Computed values

* orthorhombic LaLuO3: HSE06 calculated band gap 6.4 eV; vs experiment: optical gap = 5.6 eV (at an unstated temperature, on a single crystal)